formula; space group; case; theory; remark; result; observed
Ti2MoPtSi4; Pm, monoclinic; biaxially strained by +2% in the (001) plane; r2SCAN; doubtful: the average over energy may be far from the value at the Fermi level itself, and can even change the other way; near-Fermi-level density of states (DOS, window half-width ≈ 0.2 eV) 0.558 states/eV per atom; -
HfTi2VO8; Cmmm, orthorhombic; -; PBE; doubtful: it includes the strain energy of another functional's geometry; E_form -2.91 eV atom⁻¹; -
β′-NbRu; -; uniaxial ε_[110] = +1%, ε⊥ = 0; PBEsol; without LO-TO splitting; ω_max(Γ) 155 cm⁻¹; -
RuPd2Ni3Si3; Amm2, orthorhombic; biaxially strained by +1.5% in the (001) plane; revPBE; -; atomic volume 13.0 A^3/atom; -
BaSrF4; R-3m; -; PBEsol; without LO-TO splitting; ω_max(Γ) 304 cm⁻¹; -
Al3PAs2; I-4m2, tetragonal; +0.75% uniaxial deformation along [100]; LDA; -; "energy difference ΔE with respect to the unstrained lattice 0.411 meV/atom; uniaxial stress (tension positive) 0.854 GPa"; -
BaSrTi2O6; R3m; -; optB88-vdW; -; CBM effective mass 1.16 m_0; -
CuSn4; Ccce, orthorhombic; -; PET-MAD-S 1.6 (machine-learned potential); "doubtful; without LO-TO splitting"; ω_max(Γ) 176 cm⁻¹; -
HoAgS2; I41/amd; -; PBEsol; -; "density 6.832 g/cm^3; average nearest-neighbor distance 2.677 angstrom; lattice parameter a 5.347 angstrom; cell parameter along the c axis 11.46 angstrom; ⟨dNN⟩ (S site, 6-fold coordination) 2.739 angstrom"; -
La2ZnSnO6; P4/mmm, tetragonal; -; PBEsol; doubtful; directional harmonic mean hole mass ⟨1/mh*⟩⁻¹ 0.677 m_0; -
TiMoN2; R-3m, rhombohedral; -; SevenNet-0 (machine-learned potential); -; "shear modulus (VRH average) 92.32 GPa; Hill-averaged Young's modulus 258.6 GPa; elastic stiffness coefficient c11 547.5 GPa; elastic stiffness coefficient c12 343.1 GPa; elastic stiffness coefficient c13 393.7 GPa; elastic stiffness coefficient c33 542.7 GPa"; -
CdSnO3; R32; +2% biaxial strain in the (11-20) plane; HSE06@PBE; -; calculated lowest direct band-gap energy E_dir 1.735 eV; unstrained CdSnO3 (Pnma): optical gap 3.0 eV (at an unstated temperature)